Crystal; Symmetry; System; Functional; Theoretical direct band gap [eV]; observed
rutile HfO₂ (0 0 1); -; film 4.9 angstroms in thickness; HSE06@PBE; 4.117; bulk HfO2 (phase not stated): smallest direct gap 5.9 eV
wolframite-type ScTaO₄ (0 1 0); -; film 5.7 angstroms in thickness; DFT-PBEsol; 4.101; -
tetragonal SiSe₂ (1 1 0); #122; film 6.0 angstroms in thickness; PBE+D3; 1.815; -
orthorhombic LiC (1 0 0); #71; film 5.4 angstroms in thickness; HSE06@PBE; 4.641; -
trigonal Pd₃P₂S₈; #164; 2D form, layer number N = 1; HSE06@PBE; 2.966; -
rock-salt CaTe; Fm-3m; (110) surface, 11.1 Å film; hybrid DFT (HSE06); 2.093; -
BiSbSeTe2; R3m; sheet, 1 layer; DFT (LDA); 1.009; -
corundum-type In₂O₃; #167; -; r2SCAN+D4; 1.878; In2O3 (cubic, Ia-3): band gap 2.8 eV (direct)
phenacite-type Ge₃N₄ (0001); -; film 4.6 angstroms in thickness; PBE0@PBE; 2.263; -
rhombohedral CsBiF₆; #148; -; HSE06@PBE; 5.067; -
rhombohedral PbCdSSe; #160; -; PBE0@PBE; 2.627; -
cubic BAs (1 1 0); #216; film 8.4 angstroms in thickness; DFT (r2SCAN); 1.590; bulk BAs (zinc blende, F-43m): smallest direct gap 4.12 eV (300 K, spectroscopic ellipsometry)